Calculated properties

trigonal MgCoO2 (P3m1, no. 156) / PET-OMat-S (machine-learned potential) / lowest Γ-point phonon frequency excluding acoustic modes (imaginary reported as negative) 56.57 1/cm
AlGaN2 (P3m1), -1% uniaxial strain along [1-100] / optB86b-vdW / m_h* (harmonic average over directions) 0.606 m0 / total energy per atom referenced to zero strain 1.072 meV atom⁻¹ / σ (uniaxial, tension positive) -3.015 GPa
cubic cadmium chloride (CdCl2) (Fm-3m, no. 225) / PBE+D2 / average high-frequency dielectric constant 4.381 / n_avg (long-wavelength limit, mean over directions) 2.093 / extraordinary minus ordinary refractive index 0.000; vs measured: CdCl2 (R-3m): refractive index 1.85 (at 589 nm, middle principal value)
SnO, sheet, +0.5% biaxial strain in its plane / PET-OMAD-S (machine-learned potential) (remark: doubtful: it relaxed to a cell whose proportions differ from the given one's by over 8%) / total energy per atom referenced to zero strain 0.202 meV atom⁻¹ / mean normal membrane stress (tension positive) 0.197 N/m
hexagonal TiOsP (P-62m, no. 189), -3% biaxial strain in the (10-10) plane / vdW-DF2 / total energy per atom referenced to zero strain 29.93 meV atom⁻¹ / average in-plane normal stress (+ tensile, − compressive) -11.24 GPa
monoclinic protactinium oxytribromide (PaOBr3) (C2/m, no. 12), +1.2% shear strain between [100] and [010] / rVV10 / total energy per atom referenced to zero strain 0.076 meV atom⁻¹ / shearing stress (τ) 0.067 GPa
CuCd2GaS4 (I-42m), -3.6% biaxial strain in the (100) plane / DFT-PBE / total energy per atom referenced to zero strain 12.99 meV atom⁻¹ / average in-plane normal stress (+ tensile, − compressive) -2.623 GPa
orthorhombic TiTaCo3Al3 (Pmm2, no. 25) / DFT (LDA) / electronic density of states near the Fermi level (within about 0.2 eV) 0.932 states/eV per atom
trigonal GeNb3C3Sn (P3m1, no. 156) / DFT-r2SCAN / electronic density of states near the Fermi level (within about 0.2 eV) 0.446 states/eV per atom
rhombohedral SiGe (R3m, no. 160), -0.5% biaxial strain in the (0001) plane / GW (G0W0 from PBE) / calculated bandgap 0.86 eV; vs measured: Si0.5Ge0.5 (alloy, amorphous): optical gap 1.45 eV (film, hydrogenated a-Si,Ge:H, about 50 at.% Ge, glow discharge, Tauc plot)
CuGaO2 (R3m) / SevenNet-l3i5 (machine-learned potential) / lowest Γ-point phonon frequency excluding acoustic modes (imaginary reported as negative) 65.99 1/cm
tetragonal tungsten trioxide (P4/ncc, no. 130), -1.5% biaxial strain in the (100) plane / DFT-PBE (remark: doubtful) / m_h* (harmonic average over directions) 1.832 m0
rhombohedral Sn5Si9 (R3m, no. 160), +1.2% uniaxial strain along [11-20] / PET-OMAD-S (machine-learned potential) / atomic volume 24.9 A^3/atom
tetragonal Al4PAs3 (I-42m, no. 121) / DFT (LDA) / E_f -0.50 eV/atom
Ga6N3P2As (P3m1), -1.2% biaxial strain in the (0001) plane / DFT-PBEsol / atomic volume 15.6 A^3/atom
zincblende copper(I) bromide, +0.8% uniaxial strain along [110] / DFT-PBE / calculated E_g (direct) 0.529 eV; vs measured: unstrained CuBr (cubic, F-43m): band gap 2.94 eV (293 K)
BN (Fmm2), -3% uniaxial strain along [001], other dimensions held / DFT (LDA) / calculated E_g (direct) 4.508 eV; vs measured: BN (hexagonal (h-BN), P63/mmc): smallest direct gap 6.4 eV (film, 300 K, photocurrent spectroscopy)
In5Al2PAs6 (Imm2) / PET-OMAD-S+D3(BJ) (machine-learned potential) / E_f -0.19 eV/atom
Rb2ClI (R-3m) / HSE06@PBE / calculated bandgap 4.95 eV
InGaSeTe, nanosheet, +2.4% biaxial strain in its plane / AM05 / electron effective mass m* 0.19 m0
tetragonal Sr2RuTaO6 (P4/mmm, no. 123), +1.5% uniaxial strain along [110] / SevenNet-l3i5 (machine-learned potential) / atomic volume 13.2 A^3/atom
Pt8GeSi7 (Pm) / LAK (remark: doubtful: it includes the strain energy of another functional's geometry) / E_f -0.57 eV/atom
tetragonal K2CdMnF6 (P4/mmm, no. 123) / PBE+U / E_f -2.86 eV/atom
orthorhombic Ni2GaBi (Pmn2_1, no. 31), +1.5% uniaxial strain along [001] / PW91 / calculated bandgap 0.00 eV
PdNiSi2 (Pmc21), -2% biaxial strain in the (100) plane / DFT-PBE / longest Pd bond length in the first coordination shell 2.792 Å / out-of-plane strain normal to (100) 2.597 %
Pt3Al (I4/mcm) / PET-OMat-S (machine-learned potential) / E_f -0.70 eV/atom; vs measured: Pt3Al (P4/mbm): formation enthalpy -280 kJ/mol (quoted from the de Boer 1988 and Pretorius 1991 compilations)
RbInSiO4 (P63) / HSE06@PBE / calculated bandgap 4.48 eV
rhombohedral B4NPSb2 (R3m, no. 160) / MACE-MPA-0 (machine-learned potential) / atomic volume 13.5 A^3/atom
orthorhombic BeGeCTe (I2_12_12_1, no. 24), on the lattice of BeSnCTe / DFT-r2SCAN / average distance from each atom to its closest neighbor 2.195 Å / average Ge-site bond length (2 nearest neighbors) 2.112 Å
orthorhombic HfTiN2 (Pmmn, no. 59), -1.5% biaxial strain in the (001) plane / DFT-PBE / electronic density of states near the Fermi level (within about 0.2 eV) 0.345 states/eV per atom
ZnGeO3 (C2/c) / DFT-HSE06 / calculated bandgap 3.89 eV
Li2TaNbO6 (Amm2), +4.5% biaxial strain in the (100) plane, other dimensions held / HSE06@PBE / calculated bandgap 5.47 eV